DFT results

rhombohedral Sb (space group R-3m), at 4 GPa; GGA-PBEsol (remark: doubtful); D(E) averaged from about 0.2 eV below to about 0.2 eV above EF 0.153 states/eV per atom; Fermi-surface average of vF 6.437 10⁵ m/s
Ni2BaP2O8 (space group R-3); TPSS; calculated direct gap Eg,dir 2.178 eV
GaAs (space group P63mc), cell parameters taken from GaP; GGA-PBE (remark: without LO-TO splitting); highest Γ-point phonon frequency 294 1/cm [lab value: GaAs (P63mc): highest zone-centre phonon = 267 cm⁻¹ (nanostructure, Raman scattering at room temperature)]
ordered CuIn0.5Al0.5O2 (space group C2/m), (001) biaxial strain, ε∥ = +1%, ε⊥ = 0; GGA-PBEsol; average electron effective mass 0.50 m_e